Computed values

MgCd2HgTe4 (space group P3m1) by TM -> formation enthalpy -0.39 eV/atom
Ag4SiCS6 (space group Pm) by DFT (r2SCAN) -> mean atomic volume 20.4 Å³/atom
Mg2CuInSe4 (space group P1), P1 order with 54% unlike pairs by DFT (r2SCAN) -> mean atomic volume 25.4 Å³/atom
Mo2GaC (space group R3m) by PET-OMAD-S (machine-learned potential) -> mean atomic volume 12.9 Å³/atom
Hg2BeSTe2 (space group I-4m2) by DFT (PBEsol) -> mean atomic volume 27.1 Å³/atom
Ga2Te5 (space group I4/m), +1% uniaxial strain along [100] by DSH -> calculated E_g^dir 1.811 eV; vs experiment: Ga2Te5 (I4/m): smallest direct gap 1.36 eV (film, optical absorption corrected for scattering)
Mn3Co3Ni (space group I4mm) by MACE-MPA-0 (machine-learned potential) (remark: not the ground state) -> formation enthalpy 0.03 eV/atom
Pd3Fe7 (space group C2/m), ↑↓↑↓ spin stacking of (010) planes by DFT (PBEsol) -> magnetic moment per atom 0.00 μ_B/atom
Ta2Sn (space group I4/mmm) by hybrid DFT (HSE06) -> C13 114.5 GPa, C33 335.6 GPa, C44 104.0 GPa, Poisson's ratio (Voigt–Reuss–Hill average) 0.273, polycrystalline P-wave velocity 4.691 km s⁻¹, v_t (polycrystal) 2.620 km s⁻¹
Ga4Al3Sb4As3 (space group Imm2) by hybrid DFT (HSE06) -> calculated E_g^dir 1.136 eV
CsH (space group Pm-3m) by DFT (PBEsol) -> mean atomic volume 26.0 Å³/atom; vs experiment: CsH (Fm-3m): volume 32.40 Å³/atom (diffraction)
HfMoW2Si4 (space group Pmmm) by PBEsol+DMFT -> maximum long-time d-shell magnetic moment in the paramagnetic phase 0.096 μB, largest instantaneous d-shell magnetic moment 1.713 μB, effective mass enhancement 1.030
RbSbTe2 (space group R3m) by PET-OMat-S (machine-learned potential) (remark: without LO-TO splitting) -> highest-frequency Γ mode without LO–TO splitting 147 cm^-1
Fe3Ir (space group P4/mmm) by WC -> DOS near E_F (about ±0.2 eV) 0.799 states/eV per atom, mean Fermi speed 3.059 10⁵ m/s, spin polarization P close to the Fermi level 3.59 %, largest atomic spin magnetic moment 2.677 μB
CaH2 (space group Fm-3m) by DFT-LDA -> formation enthalpy -0.68 eV/atom; vs experiment: CaH2 (Pnma): formation enthalpy -183 kJ/mol
PdNb2Te6 (space group C2/m), -4.5% uniaxial strain along [010] by r²SCAN+rVV10 -> DOS near E_F (about ±0.2 eV) 0.209 states/eV per atom, strain energy per atom 15.47 meV/atom, σ (uniaxial, tension positive) -4.360 GPa
Zr4TiTaN6 (space group Amm2), +1% (100) biaxial strain by DFT (r2SCAN) -> longest center-to-vertex distance in the Ti coordination polyhedron 2.244 angstrom, strain perpendicular to the (100) plane -0.498 %
Sr2HfPt4Ga3 (space group P-4m2) by hybrid DFT (HSE06) -> DOS near E_F (about ±0.2 eV) 0.380 states/eV per atom
Fe2Co3Pt4 (space group C2/m) by DFT (r2SCAN) -> magnetic moment per atom 1.53 μ_B/atom
MnFe4Co2Pd (space group I4/mmm) by DFT (r2SCAN) -> a-axis length 5.815 angstrom, unit-cell edge length c 5.843 angstrom, crystal density 8.448 g/cc, average nearest-neighbor distance 2.522 angstrom
Ag10Te4SeS (space group C2), external pressure of 4.5 GPa by DFT (PBEsol) -> DOS near E_F (about ±0.4 eV) 0.355 states/eV per atom
IrPtCu2Al2 (space group Fmm2) by HSEsol+SOC -> DOS near E_F (about ±0.2 eV) 0.375 states/eV per atom
HfMnAg (space group I4mm) by MS-PBEl -> magnetic moment per atom 1.05 μ_B/atom
Cs2HfBr5I (space group I4mm), +2% biaxial (110) strain at constant perpendicular cell length by hybrid DFT (HSE06) -> calculated E_g^dir 3.965 eV, hole eff. mass (directional harmonic avg.) 1.141 mₑ, strain energy per atom 1.366 meV/atom, avg. in-plane stress (+ = tension) 0.301 GPa
Li2SnF6 (space group P312) by HSE06+BSE -> E_b^exc of the direct-exciton ground state 2.413 eV, photon energy of the first optically allowed exciton resonance 5.301 eV, n at 589 nm including e–h interaction 1.529
V3NiO8 (space group Cm) by DFT (PBEsol) -> DOS near E_F (about ±0.4 eV) 0.346 states/eV per atom, spin polarization P close to the Fermi level 36.50 %, largest atomic spin magnetic moment 1.239 μB
Hg3Bi2S2Cl8 (space group C2/m), +1.6% biaxial (100) strain at constant perpendicular cell length by r²SCAN+D3(BJ) -> average nearest-neighbor distance 2.594 angstrom, distance from mercury to the closest atom in its first coordination shell 2.403 angstrom, longest center-to-vertex distance in the Hg coordination polyhedron 2.422 angstrom
Y4CNS2 (space group P2/m), +1.6% (001) biaxial strain by DFT (r2SCAN) -> a-axis length 6.455 angstrom, lattice parameter b 3.731 angstrom, unit-cell edge length c 6.582 angstrom, crystal density 4.941 g/cc, average nearest-neighbor distance 2.588 angstrom, distance from nitrogen to the closest atom in its first coordination shell 2.525 angstrom
Ga2Si2O7 (space group C2/m) by DFT (PBEsol) -> lowest zone-center optical phonon frequency (negative if imaginary) 44.37 cm^-1, direction-averaged optical dielectric constant 3.463, mean long-wavelength refractive index 1.861
MgCu2SiS4 (space group Pmn21) by mBJ -> calculated E_g^dir 2.462 eV; vs experiment: band gap 3.2 eV (orthorhombic)
SnPb5SeTe5 (space group Cm) by MS-B86bl (remark: doubtful: it includes the strain energy of another functional's geometry) -> formation enthalpy -0.37 eV/atom
NiMoF6 (space group R-3), +2.4% [0001] uniaxial strain by M06-SX -> calculated E_g^dir 2.941 eV, largest atomic spin magnetic moment 1.831 μB